DFT (r2SCAN) gives SrZrSi2O7 (P21/c) a net moment of 0.00 μB/atom.
DFT (r2SCAN) gives CsEuMo2O8 (Pccm) (remark: the magnetic order is undecided) a net moment of 0.50 μB/atom.
DFT (r2SCAN) gives SrLaMnTaO6 (P21) a shear modulus of 65 GPa and a Young's modulus of 169 GPa.
r2SCAN+U predicts that Sr15Cu8MgIr8O48 (P1) has an energy of formation of -1.87 eV/atom.
DFT (r2SCAN) predicts that LiCu3S3 (R-3) has a bulk modulus of 52 GPa.
hybrid DFT (HSE06) gives SnNbO4 (Cm) a volume of 13.1 Å³/atom.
DFT (r2SCAN) gives the (120) face of Fe2Co5Ge (Pbam) a work function of 4.28 eV.
DFT (PBEsol) predicts that the (331) face of HfTiW4 (F-43m) has a surface energy of 3.38 J/m2.
DFT (r2SCAN) gives RbAlO2 (Fd-3m) an electronic permittivity by r2SCAN of 2.67.
DFT (r2SCAN) predicts that CaPd2In7 (I4/mmm) has a volume of 23.2 Å³/atom.
DFT (r2SCAN) gives KGdMo2O8 (P-1) an energy of the cheapest swap of two unlike atoms of 0.70 eV.
r2SCAN+rVV10 predicts that HgSn3SbP (P21/m) has a density of 7.26 g/cm³, an energy above competing phases of 83 meV/atom, a cohesive energy of 2.86 eV/atom and a states at Fermi level of 0.30 per eV per atom.
DFT (r2SCAN) gives the (131) face of LaAgSi2 (Cmcm) a work function of 4.02 eV.
DFT (r2SCAN) gives Mn2Fe3Al3 (Cm) a density of 5.70 g/cm³, an energy above competing phases of 65 meV/atom, a cohesive energy of 4.10 eV/atom and a states at Fermi level of 0.50 per eV per atom.
r2SCAN+rVV10 gives the (01-12) surface of Co2Ga2Ge (P-3m1) (no spin) a surface energy of 1.85 J/m2.
DFT (r2SCAN) predicts that Ac6PuO12 (R-3) has a volume of 18.2 Å³/atom.
r2SCAN+rVV10 predicts that the (001) face of Ca3Ti2O7 (I4/mmm) (remark: about 0.6 eV more on a face of like energy; the crystal distorts in a learned potential) has a semilocal ionisation energy of 4.86 eV and a semilocal electron affinity of 2.55 eV.
DFT (r2SCAN) predicts that Sm2BeGa2O7 (P-421m) has a density of 6.22 g/cm³ and an energy above competing phases of 68 meV/atom.
DFT (r2SCAN) gives Hf2CuN (Cmcm) a net moment of 0.00 μB/atom.
DFT (r2SCAN) predicts that the (10-11) face of YMg2 Laves phase has a work function of 3.47 eV.
DFT (r2SCAN) predicts that the (100) face of PtAsS (P213) has an adsorption energy of H by r2SCAN of -0.312 eV, an adsorption energy of CO by r2SCAN of -0.34 eV and an adsorption energy of H less that of CO by r2SCAN of 0.02 eV.
DFT (r2SCAN) predicts that Al4CON2 (I-42m) has a density of 3.16 g/cm³, an energy above competing phases of 73 meV/atom and a cohesive energy of 5.80 eV/atom.
the study of a defect (r2SCAN+rVV10, against HSE06's band edges) gives Tl on Hg's site in cinnabar-type HgSe (P3221) a defect's formation energy in mid-gap, under the growth that favours it of 0.31 eV.
r2SCAN+U predicts that the (023) surface of CoTi2O5 (Cmcm) has an ionization energy of 6.28 eV.
hybrid DFT (HSE06) predicts that LiBeP (P4/nmm) has a computed band gap of 1.76 eV.
DFT (r2SCAN) gives the (201) surface of Ta2N3 (P21/m) a surface energy of 2.11 J/m2.
DFT (r2SCAN) gives MoCoPt2 (P4/mmm) a volume of 14.3 Å³/atom.
DFT (r2SCAN) predicts that YbPd3B (Pm-3m) has a density of 10.70 g/cm³, an energy above competing phases of 148 meV/atom, a cohesive energy of 4.71 eV/atom and a states at Fermi level of 1.55 per eV per atom.
a hybrid's calculation of manganese's light (HSE06 ΔSCF on r2SCAN+U's structure, scaled to measurement) gives Mg3O2(OH)2 (P-3m1) an energy of Mn²⁺'s emission of 1.707 eV.
DFT (r2SCAN) gives the (001) face of BaNi3As2 (C2/m) (no spin) a work function of 1.56 eV.
r2SCANh predicts that CaCd15Be8O24 (P1) has a volume of 12.0 Å³/atom.
r2SCAN+rVV10 gives a neutral Cd vacancy defect in Mg3CdTe4 (P-4m2) (Cd-rich) a defect formation energy of 3.28 eV.